Computed values

formula  symmetry  case  experiment  theory  average volume per atom [Å^3/atom]
Ta<sub>2</sub>SnO<sub>6</sub>  C2/m  -0.8% biaxial strain in the (001) plane  unstrained Ta2SnO6 (Cc): volume 12.85 Å³/atom (diffraction)  MACE-MPA-0 (machine-learned potential)  14.8
Fe5Co2Ni  I4/mmm  -2% biaxial strain in the (001) plane  -  EAM (force field)  11.4
Ag2CuAlSe4  I-4  +2.4% uniaxial strain along [001]  -  GGA-PBEsol  23.2
K<sub>2</sub>CdSnI<sub>6</sub>  R3  -  -  GGA-PBEsol  41.0
Ta<sub>2</sub>MoS<sub>2</sub>Se<sub>4</sub>  P3m1  -  -  vdW-DF2  23.9
dimanganese boride  I4/mcm  +1.5% uniaxial strain along [100]  unstrained Mn2B (I4/mcm): volume 9.29 Å³/atom (diffraction)  GGA-PBEsol  8.6
NbPt<sub>6</sub>Ga  P4/mmm  -  -  mBEEF  14.8
GaAl<sub>4</sub>N<sub>2</sub>P<sub>3</sub>  R3m  +0.8% biaxial strain in the (10-10) plane  -  r²SCAN  16.5
AlB2-type vanadium diboride  -  -  volume 7.93 Å³/atom (295 K, diffraction)  DFT-LDA  7.5
TaWN  P4/nmm  -  -  r²SCAN  12.5
HfTi<sub>2</sub>Ga<sub>4</sub>  Immm  -  -  r²SCAN  16.4
chromium thiobromide  Pmmn  -  -  DFT-LDA  20.6
ordered Sn<sub>0.25</sub>Ge<sub>0.5</sub>Si<sub>0.25</sub>C  Ama2  -  -  GGA-PBEsol  12.5
ScHf2Cr9  R-3m  -  -  MACE-MPA-0 (machine-learned potential)  14.4
IrNi<sub>5</sub>  Cmmm  -  -  GGA-PBEsol  11.1
AsTe  Fm-3m  +1% uniaxial strain along [001]  -  GGA-PBEsol  25.2